Calculated properties

formula & space group & system & method & remark & result & experiment \\
\hline
Ca$_{2}$Au$_{5}$Al$_{2}$ & P4/mmm, #123 & biaxial ε$_{∥}$ = -1%, (100) plane & r²SCAN & - & elastic strain energy 1.915 meV per atom; avg. in-plane stress (+ = tension) -1.369 GPa & - \\
CuNbO$_{3}$ & P2$_{1}$/c, #14 & +1.6% biaxial strain parallel to (100), zero out-of-plane strain & HSE & - & optical absorption threshold at 10 per micron 2.315 eV; reflectance at 589 nm 28.43 %; index of refraction n for 589 nm light 3.282; absorption index k at 589 nm 0.093; index of refraction n for 193 nm light 2.543; absorption index k at 193 nm 1.206 & - \\
Y$_{4}$Ag$_{3}$Hg & P4/mmm, #123 & - & r²SCAN & - & theoretical density 7.541 g/cc; mean nearest-neighbour distance 3.150 Å; a 3.636 Å; c-axis lattice parameter 14.66 Å; average Hg-site bond length (8 nearest neighbors) 3.194 Å & - \\
barium hexafluoroiridate(IV) (BaIrF$_{6}$) & R$\bar{3}$m, #166 & +3% uniaxial strain parallel to [11$\bar{2}$0] & LDA & - & D(E) averaged from about 0.2 eV below to about 0.2 eV above E$_{F}$ 0.924 states/eV per atom; spin polarization near the Fermi level -94.13 %; maximum local spin moment 0.650 μ_B & - \\
CsPH & C2/m, #12 & - & TASK & - & reciprocal of the direction-averaged inverse hole effective mass 0.881 m₀ & - \\
cubic Cs2CeCl6 & Fm-3m & - & PBEsol+U & - & G$_{VRH}$ 5.03 GPa; E$_{VRH}$ 12.98 GPa; elastic stiffness coefficient c$_{44}$ 6.07 GPa; Voigt-Reuss-Hill Poisson ratio ν$_{VRH}$ 0.290; v$_{L}$ (polycrystal) 2.201 km/s & - \\
cubic AgMnF3 & Pm-3m & - & GGA-PBEsol & - & formation energy from the elements -1.58 eV per atom & - \\
CdGa$_{4}$O$_{7}$ & C2/c, #15 & - & MACE-MPA-0 (machine-learned potential) & without LO-TO splitting & highest phonon wavenumber at q = 0 (without LO–TO splitting) 726 cm^-1 & - \\
chalcopyrite MgSiAs2 & I-42d & - & HSE & - & optical absorption threshold at 10 per micron 3.016 eV; reflectance at 589 nm 27.13 %; index of refraction n for 589 nm light 3.174; absorption index k at 589 nm 0.001; index of refraction n for 193 nm light 1.842; absorption index k at 193 nm 2.547 & - \\
Ag$_{3}$AsO$_{3}$ & R3c, #161 & - & LDA & - & electron effective mass m* 1.03 m₀ & - \\
ZrSn$_{2}$S$_{2}$Se$_{4}$ & Cm, #8 & - & PET-OMat-S+D3(BJ) (machine-learned potential) & - & formation energy from the elements -0.73 eV per atom & - \\
Co$_{2}$Pd$_{2}$Ni$_{3}$ & C2/m, #12 & - & LDA+SOC & - & magnetic moment 0.86 μB per atom & - \\
UPtIn & P$\bar{6}$2m, #189 & - & BLYP+SOC & - & magnetic moment 0.62 μB per atom & saturation moment per atom 0.0833 μB (Fe2P type, polycrystal, 4.2 K, spontaneous moment) \\
Au2CuSn4 & R-3m & - & r²SCAN+SOC & - & calculated band gap 0.00 eV & - \\
NiSbSn & R-3m & - & LDA & - & formation energy from the elements -0.15 eV per atom & - \\
ordered Cu$_{2}$GeTe$_{0.5}$S$_{0.5}$Se$_{2}$ & Cm, #8 & biaxial ε$_{∥}$ = -3%, (010) plane & r²SCAN & - & cell volume per atom 21.1 Å³ per atom & - \\
Mg2GeTe4 & I-42m & - & GGA-PBEsol & - & elastic stiffness coefficient c$_{33}$ 24.11 GPa; elastic stiffness coefficient c$_{44}$ 14.22 GPa; Voigt-Reuss-Hill Poisson ratio ν$_{VRH}$ 0.342; v$_{L}$ (polycrystal) 2.726 km/s; transverse acoustic velocity v$_{T}$ in polycrystalline form 1.336 km/s; elastic Debye temperature θ$_{D}$ 137.9 K & - \\
C2H8ClN5O & P-1 & - & r²SCAN+D4 & - & cell volume per atom 9.4 Å³ per atom & volume 9.67 Å³/atom (120 K, diffraction) \\
HfPtNi$_{4}$ & F$\bar{4}$3m, #216 & [001], [110] shear strain component = +1.12% & PET-OMAD-S (machine-learned potential) & - & elastic strain energy 0.474 meV per atom; stress in shear 1.139 GPa & - \\
Bi$_{2}$OS$_{2}$ & P4/nmm, #129 & P = 8 GPa & HSE06+D3 & - & cell volume per atom 19.5 Å³ per atom & - \\
ordered CdS$_{0.8}$Se$_{0.2}$ & R3m, #160 & biaxial ε$_{∥}$ = -0.5%, (0001) plane & r²SCAN & - & reciprocal of the direction-averaged inverse hole effective mass 0.401 m₀; elastic strain energy 0.522 meV per atom; avg. in-plane stress (+ = tension) -0.485 GPa & - \\
Pt5GeP & P4/mmm & on the lattice of Pt5SnP & HSE & - & calculated band gap 0.00 eV & - \\
NaCl-type zirconium monosulfide & - & - & MACE-MPA-0 (machine-learned potential) & - & bulk elastic modulus 137 GPa & - \\
Sn$_{3}$Ge$_{7}$Si$_{2}$ & Cm, #8 & biaxial ε$_{∥}$ = +2%, (010) plane & GGA-PBEsol & - & D(E) averaged from about 0.4 eV below to about 0.4 eV above E$_{F}$ 0.180 states/eV per atom; elastic strain energy 6.740 meV per atom; avg. in-plane stress (+ = tension) 2.168 GPa & - \\
NbV$_{2}$P & Cmcm, #63 & biaxial ε$_{∥}$ = -3%, (001) plane & GGA-PBEsol & - & cell volume per atom 13.3 Å³ per atom & - \\
ordered Pb$_{2}$SnS$_{0.5}$Te$_{2.5}$ & P3m1, #156 & - & LDA & - & calculated minimum direct energy gap 0.219 eV & - \\
AgCd$_{2}$AlSe$_{4}$ & Cm, #8 & - & PET-OMAD-S (machine-learned potential) & without LO-TO splitting & highest phonon wavenumber at q = 0 (without LO–TO splitting) 367 cm^-1 & - \\
La$_{3}$NiGa$_{5}$ & P$\bar{6}$2m, #189 & - & PET-OMat-S (machine-learned potential) & - & cell volume per atom 22.3 Å³ per atom & - \\
Ag2Sn & Cmcm & - & r²SCAN & - & theoretical density 9.328 g/cc; mean nearest-neighbour distance 2.906 Å; a 8.862 Å; cell parameter along the b axis 5.072 Å; c-axis lattice parameter 5.298 Å; average Sn-site bond length (12 nearest neighbors) 3.053 Å & - \\
Sr$_{2}$Mn$_{4}$PbSi$_{3}$ & Amm2, #38 & fixed Sr$_{2}$Mn$_{4}$Si$_{3}$Ge cell & HSEsol & - & D(E) averaged from about 0.2 eV below to about 0.2 eV above E$_{F}$ 0.388 states/eV per atom; spin polarization near the Fermi level 1.85 %; maximum local spin moment 3.495 μ_B & - \\
Ca$_{4}$BiTe$_{2}$Br & Cmme, #67 & - & GGA-PBEsol & doubtful: the gap is so narrow that the bands may be inverted & reciprocal of the direction-averaged inverse hole effective mass 0.200 m₀ & - \\
Co2Pd3Mn4 & C2/m & - & PBEsol+DMFT & - & largest screened d-shell local moment in the paramagnetic phase 3.604 μ_B; largest instantaneous d-electron local moment 3.750 μ_B & - \\